With MACE-MPA-0 (machine-learned potential), we obtain for the tantalum manganese cobalt carbide Ta6MnCoC8 (space group C2/m) ((100) in-plane biaxial strain of +1%) an average volume per atom of 10 Å³/atom. With DFT-PBE, we obtain for the gallium phosphide GaP (space group R-3m) ((10-10) in-plane biaxial strain of -2.4%) an orientationally averaged effective hole mass (harmonic average) of 0.221 m₀, a ΔE vs. the undeformed cell of 13.45 meV atom⁻¹ and a direction-averaged in-plane stress σ_ip (positive for tension) of -4.284 GPa. In the lab, unstrained GaP (F-43m) shows a hole mass of 0.5 m_e (mean value). Calculations on SiO2 (space group Pccn) ((100) in-plane biaxial strain of +3%) with PET-OMAD-S+D3(BJ) (machine-learned potential) yield a ΔE vs. the undeformed cell of 14.59 meV atom⁻¹ and a direction-averaged in-plane stress σ_ip (positive for tension) of 5.759 GPa. Calculations on InGaAl2Se6 (space group P-3m1) with PBE+D3(BJ) yield an average volume per atom of 24 Å³/atom. Calculations on the magnesium silver bismuth oxide Mg2AgBiO4 (space group Pmc2_1) with DFT-PBE yield an average volume per atom of 14 Å³/atom. With DFT-PBE, we obtain for Na4SnS4 (space group P-421c) (+2% uniaxial strain along [110]) an average electron effective mass of 0.32 m₀. Calculations on Cd4S3Se (space group Pm) with HSEsol yield a computed minimum direct band gap of 1.786 eV. Calculations on intermetallic MnFePd (space group I4mm) (strained +2.4% in shear between [001] and [100]) with DFT-PBE yield a DOS near E_F (about ±0.4 eV) of 1.152 states/eV per atom, a ΔE vs. the undeformed cell of 2.368 meV atom⁻¹ and a shear stress τ of 2.393 GPa. Calculations on ordered Ga0.5Al0.5N (space group P3m1) with GW (G0W0 from PBE) yield a computed electronic band gap of 4.5 eV. With GW (G0W0 from LDA), we obtain for KPbBr3 (space group Pm-3m) (at 2 GPa) a computed electronic band gap of 2.3 eV. With rVV10, we obtain for NaCl-type ThN a DOS near E_F (about ±0.2 eV) of 0.505 states/eV per atom, an average electron speed at the Fermi level of 6.893 10⁵ m/s, a modulus of rigidity (Hill average) of 87.37 GPa, a Young's modulus (Voigt–Reuss–Hill average) of 224.4 GPa, an elastic modulus C11 of 319.8 GPa and an elastic modulus C12 of 100.3 GPa. Calculations on bcc Na with DFT (r2SCAN) yield an average volume per atom of 39 Å³/atom. Experiment gives it a volume of 37.71 Å³/atom (5 K, diffraction). With PBE+D3(BJ), we obtain for the hafnium vanadium platinum selenide HfVPtSe6 (space group P3m1) ((11-20) in-plane biaxial strain of -2%) a DOS near E_F (about ±0.2 eV) of 0.313 states/eV per atom, an electron spin polarization in an energy window around E_F of 59.56 %, a maximum spin magnetic moment on a single atom of 1.344 μ_B, a ΔE vs. the undeformed cell of 5.110 meV atom⁻¹ and a direction-averaged in-plane stress σ_ip (positive for tension) of -1.974 GPa. Calculations on the hafnium zirconium tin oxide Hf2ZrSnO8 (space group P1) (+1.6% uniaxial strain parallel to [001]) with DFT-PBEsol yield an average volume per atom of 12 Å³/atom. With WC, we obtain for intermetallic Ti4IrCu3 (space group P4/mmm) a DOS near E_F (about ±0.2 eV) of 1.176 states/eV per atom. Calculations on Cu (space group Fm-3m) with CHGNet 0.3.0 (machine-learned potential) yield a K_0 of 171 GPa. Measurements on Cu (Fm-3m) find a bulk modulus of 133 GPa (typical textbook value). Calculations on LaLuAl2O6 (space group P4/mmm) with PBE0@PBE yield a computed electronic band gap of 5.6 eV. Calculations on the tantalum niobium phosphide Ta2NbP3 (space group P-62c) with DFT-PBEsol yield a formation energy per atom of -0.4 eV per atom. With DFT (LDA), we obtain for monoclinic K2SnCl6 a computed electronic band gap of 2.6 eV. Calculations on LuPdIn (space group P-62m) (+2% biaxial strain in the (0001) plane) with DFT (r2SCAN) yield an a of 7.779 Å, a c lattice constant of 3.619 Å, a theoretical density of 10.41 g/cm3, an average nearest-neighbor distance of 2.856 Å, a min. In–1NN distance of 2.745 Å and a largest In–ligand distance in the first coordination shell of 2.894 Å. Experimentally, unstrained LuPdIn (P-62m) has a = 7.62, c = 3.692 Å (room-temperature powder XRD). With DFT-PBEsol, we obtain for the molybdenum rhenium selenide Mo3ReSe8 (space group Pmm2) a DOS near E_F (about ±0.4 eV) of 0.251 states/eV per atom. With DFT-PBE, we obtain for the strontium hafnium zirconium oxide Sr2HfZrO6 (space group Amm2) an average volume per atom of 14 Å³/atom. With revPBE, we obtain for a nanosheet of GeBiSbTe4 (ε_biax = -0.5% in plane) (remark: doubtful) an E_vac − E_VBM of 5.1 eV. Calculations on PbSnSTe (space group R3m) ((0001) in-plane biaxial strain of +2.4%) with PET-OMat-S (machine-learned potential) yield an average volume per atom of 30 Å³/atom. With DFT (r2SCAN), we obtain for the yttrium aluminum oxide YAlO3 (space group R32) (under 4 GPa pressure) an average volume per atom of 11 Å³/atom. Experimentally, YAlO3 (P63/mmc) at ambient pressure has a volume of 12.34 Å³/atom (diffraction). Calculations on VNb2CN2 (space group C2) with PET-MAD-S 1.6 (machine-learned potential) yield a formation energy per atom of -1.0 eV per atom. With DFT (r2SCAN), we obtain for GeSi3 (space group Pmc21) an a of 3.867 Å, a length of lattice vector b of 6.693 Å, a c lattice constant of 6.392 Å, a theoretical density of 3.150 g/cm3, an average nearest-neighbor distance of 2.361 Å and a min. Ge–1NN distance of 2.391 Å. With DFT-PBEsol, we obtain for AgCu2Sn (space group Amm2) (+0.75% biaxial strain in the (100) plane) a computed electronic band gap of 0.0 eV. With PBEsol+D3(BJ), we obtain for intermetallic LiAg3 (space group Pm-3m) a computed electronic band gap of 0.0 eV. Calculations on Bi5SbAs6 (space group Cm) with DFT-PBE yield a theoretical density of 7.590 g/cm3, an average nearest-neighbor distance of 2.794 Å, an a of 7.221 Å, a length of lattice vector b of 12.49 Å, a c lattice constant of 8.203 Å and a lattice parameter β (conventional cell) of 107.0 °. With rSCAN, we obtain for MgTiOs2C4 (space group P4mm) (remark: doubtful: it includes the strain energy of another functional's geometry) a formation energy per atom of 0.4 eV per atom. Calculations on In2CN (space group R-3m) with DFT-PBE yield an elastic modulus C13 of 81.43 GPa, an elastic modulus C33 of 248.1 GPa, an elastic modulus C44 of 67.72 GPa, a Voigt-Reuss-Hill Poisson ratio ν_VRH of 0.278, a v_L (polycrystal) of 5.460 km/s and a polycrystalline transverse sound velocity of 3.027 km/s.